DFT results

RhPt (space group P4/mmm), 3 + 3 superlattice / PW91 / volume 14.9 Å³ per atom
In4AsPSb2 (space group P222), (3,3) superlattice / GGA-PBEsol / energy of formation -0.09 eV per atom
Cu2In5Sn (space group P4mm) / PET-MAD-S 1.6 (machine-learned potential) / energy of formation 0.08 eV per atom
GeSnO4 (space group P2_1/m) / GGA-PBEsol / mean electron mass 0.23 electron masses
tantalum(IV) sulfide, sheet / PBE+D3(BJ) / energy of formation -1.06 eV per atom
Al2GeI2, sheet, 2L, θ = 180°, I atop Al / LDA / work function 4.80 eV
In3AlPNSb2 (space group Pmm2), (1,1) superlattice / revTPSS (remark: doubtful: it includes the strain energy of another functional's geometry) / energy of formation 0.05 eV per atom
NbNi3 (space group Pmmn) / PET-OMat-S (machine-learned potential) / energy of formation -0.29 eV per atom [expt.: formation enthalpy = -130 kJ/mol (give or take 0.049, by calorimetry)]
MoSeTe, sheet, 2L, θ = 180°, Te atop Mo / PBE+D3(BJ) (remark: doubtful) / ionization potential 5.44 eV
Sb2SeTe2, sheet / PBE+D3(BJ) (remark: doubtful) / ionization potential 4.89 eV
HfZrS2Se2 (space group Pm) / PBE+D3(BJ) / lattice constant a 5.943 Å / lattice constant b 3.672 Å / lattice constant c 6.354 Å / density 5.890 g/cm³ / mean distance to the nearest neighbour 2.582 Å / β of the conventional cell 90.67 °
SrCaH4 (space group P4/nmm), (2,2) superlattice / GGA-PBE / elastic Debye temperature 452.7 K
AlW2 (space group Fmmm) / r2SCAN+rVV10 (remark: doubtful: it includes the strain energy of another functional's geometry) / energy of formation 0.02 eV per atom
Be2Fe2CoNiSi2 (space group P-4m2), (1,1) superlattice / RPBE / density of states within about 0.4 eV of the Fermi level 0.331 states/eV per atom
germanium(IV) selenide, sheet, 180°-twisted bilayer, Se-on-Se stacking / PBE+D3(BJ) / work function 5.51 eV
hafnium disulphide, sheet, 180°-twisted bilayer, S-on-S stacking / PBE+D3(BJ) / calculated band gap 1.07 eV
NaMgAs (space group P4/nmm) / GGA-PBEsol / calculated band gap 1.01 eV
BiSbSeTe2, sheet, two monolayers in the same orientation, tellurium above selenium / HSE03 (remark: doubtful) / electron affinity 4.43 eV
bismuth trisulfide, sheet / HSE06@PBE / electron affinity 5.06 eV
indium(II) telluride, sheet / r2SCAN+D3(BJ) / calculated smallest direct gap 2.091 eV
HfSeTe, sheet, 180°-twisted bilayer, Te-on-Te stacking / r²SCAN / density of states within about 0.2 eV of the Fermi level 0.140 states/eV per atom
TaInSeS (space group Pmm2), (1,1) superlattice / GGA-PBEsol / mean distance from Se to its 3 nearest neighbours 2.570 Å
ZnCdTi2C2Se2 (space group Pmm2), (1,1) superlattice / LDA / volume 17.7 Å³ per atom
Ba2TeSe (space group P4/nmm), 2 + 2 superlattice / GGA-PBEsol / density 5.133 g/cm³ / mean distance to the nearest neighbour 3.297 Å / lattice constant a 4.800 Å / lattice constant c 13.51 Å / mean distance from Te to its 6 nearest neighbours 3.425 Å / mean distance from Se to its 6 nearest neighbours 3.354 Å
WMoSe2S2 (space group P-6m2), (2,2) superlattice / GGA-PBE (remark: doubtful: it includes the strain energy of another functional's geometry) / energy of formation -0.68 eV per atom
LaYRh2As2 (space group Pmm2), (2,2) superlattice / vdW-DF2 / volume 23.3 Å³ per atom
MoWN2 (space group P3m1), (2,2) superlattice / GGA-PBE / density of states within about 0.4 eV of the Fermi level 0.369 states/eV per atom
V3Ni (space group Pm-3n) / rSCAN (remark: doubtful) / density of states within about 0.4 eV of the Fermi level 1.169 states/eV per atom
HfWO4 (space group P21) / r²SCAN (remark: doubtful: it includes the strain energy of another functional's geometry) / energy of formation -2.78 eV per atom
NbW (space group P4/mmm), (3,3) superlattice / PBE+SOC / volume 17.0 Å³ per atom
In3Ga3P2As2Sb2 (space group Pmn2_1), (2,2) superlattice / GGA-PBEsol / volume 26.3 Å³ per atom
GaCBr, sheet, two monolayers in the same orientation, bromine above carbon / PBE+D3(BJ) / lattice constant a 3.410 Å / mean distance to the nearest neighbour 2.073 Å / height between the outermost atoms 17.12 Å / spacing of the two layers' centres 10.19 Å